PbHgSSe (space group P4/mmm, No. 123); DFT-r2SCAN; V/N 25 Å3/atom
zinc blende BeSe (space group F-43m, No. 216), -1.2% uniaxial strain along [111]; rSCAN; V/N 17 Å3/atom
Cd2SSe (space group R-3m); PET-MAD-S 1.6 (machine-learned potential); V/N 22 Å3/atom
R8 Ge (space group R-3); GFN1-xTB (tight binding); V/N 22 Å3/atom [experiment: Ge (Fd-3m): volume = 22.63 Å³/atom (298 K, diffraction)]
Ti2TaNbW4 (space group P2/m, No. 10), +0.75% uniaxial strain along [100]; DFT-PBEsol; V/N 16 Å3/atom
CoPd (space group Pm-3m); SevenNet-l3i5 (machine-learned potential); V/N 14 Å3/atom
HfZrTi2O8 (space group P-4m2, No. 115), -2.4% biaxial strain in the (110) plane; DFT-PBEsol; V/N 12 Å3/atom
HfZr2NbN4 (space group Cmmm), +1.5% biaxial strain in the (001) plane; DFT-PBEsol; V/N 12 Å3/atom
Ta2Al3C4 (space group P63/mmc, No. 194), -1% biaxial strain in the (11-20) plane; DFT-r2SCAN; V/N 11 Å3/atom
I-AuBr, +1% biaxial strain in the (110) plane; PBE+D3(BJ); V/N 28 Å3/atom [experiment: unstrained AuBr (I41/amd): volume = 27.85 Å³/atom (diffraction)]
BaCdC2O6 (space group R-3m); LAK; V/N 14 Å3/atom
TaWN2 (space group P4/mmm); optB88-vdW; V/N 11 Å3/atom
TaVO5 (space group Pm); PET-MAD-S 1.6 (machine-learned potential); V/N 13 Å3/atom [experiment: TaVO5 (Pnma): volume = 16.19 Å³/atom (diffraction)]
In6N2As3Sb (space group P3m1, No. 156); DFT (LDA); V/N 24 Å3/atom
HfTiZr2O8 (space group Immm); PET-OMAD-S (machine-learned potential); V/N 12 Å3/atom
VW (space group Cmmm, No. 65), +1% biaxial strain in the (001) plane; MACE-MPA-0 (machine-learned potential); V/N 15 Å3/atom